[r²SCAN+U] Mn2AsO6 (P321): volume = 9.6 Å³/atom
[r2SCAN] Gd2PuO6 (Immm): volume = 12.8 Å³/atom
[r2SCAN] La5PdZn4 (P4/mmm): volume = 26.1 Å³/atom
[r2SCAN] La5Sc5Si6 (Amm2): volume = 24.7 Å³/atom
[r2SCAN] Zr2Cu2Zn15 (R-3m): volume = 14.4 Å³/atom
[r2SCAN] Ba6SrPt (C2/m): volume = 59.4 Å³/atom
[r2SCAN] Mn2CuGe (P4/mmm): volume = 13.7 Å³/atom
[r2SCAN] Co6Sn2B (Fm-3m): volume = 11.8 Å³/atom
[r2SCAN] Zr3AuAl3Ge2 (P-62m): volume = 17.9 Å³/atom
[r²SCAN+rVV10] C20H15FN2O2 (P-1): volume = 9.3 Å³/atom
[r²SCAN+U] Tl2AgCo3F12 (R-3m): volume = 14.8 Å³/atom
[r²SCAN+rVV10] NaBaYCl6 (P-31c): volume = 30.4 Å³/atom
[r2SCAN] FrTa(PO4)2 (C2/m): volume = 17.4 Å³/atom
[r2SCAN] La8Ir2In (C2/m): volume = 32.2 Å³/atom
[r2SCAN] Zr12TiAl3 (P4/mmm): volume = 21.3 Å³/atom
[r²SCAN+rVV10] Cd3In2Cl8 (C2/m): volume = 29.1 Å³/atom
[r2SCAN] CoPd2 (C2/m): volume = 13.8 Å³/atom
[r2SCAN] CoPd9Au2 (P4/mmm): volume = 15.1 Å³/atom
[r2SCAN] Sc3Ni4Ge2Si2 (Immm): volume = 14.4 Å³/atom
[r2SCAN] Sr5Mg24 (I-43m): volume = 27.3 Å³/atom
[r²SCAN+U] cobalt arsenate (Co3(AsO4)2) (I-4): volume = 11.3 Å³/atom
[r2SCAN] Sr2CaPd3Pt6 (R-3m): volume = 19.0 Å³/atom
[r²SCAN+rVV10] Cs2Cu2US4 (C2/m): volume = 24.6 Å³/atom
[r2SCAN] Sr3Pt2Sn4 (C2/m): volume = 27.8 Å³/atom
[r²SCAN+U] Ra4Mo3O10 (Immm): volume = 15.3 Å³/atom
[r²SCAN+rVV10] Mg3O(OH)4 (P-3m1): volume = 8.2 Å³/atom
[r²SCAN+rVV10] indium(III) telluride (In2Te3) (Cm): volume = 33.1 Å³/atom; vs expt.: In2Te3 (F-43m): volume 35.18 Å³/atom (diffraction)
[r²SCAN+rVV10] HPO3 (P21/c): volume = 11.0 Å³/atom
[r2SCAN] Pd8Al2Ge (C2/m): volume = 14.9 Å³/atom
[r2SCAN] In7Sn3 (C2/m): volume = 28.0 Å³/atom
[r2SCAN] Ca3CeNp2N6 (C2/m): volume = 15.4 Å³/atom
[r2SCAN] Ba2Au3Ga4Sb (P-4m2): volume = 23.7 Å³/atom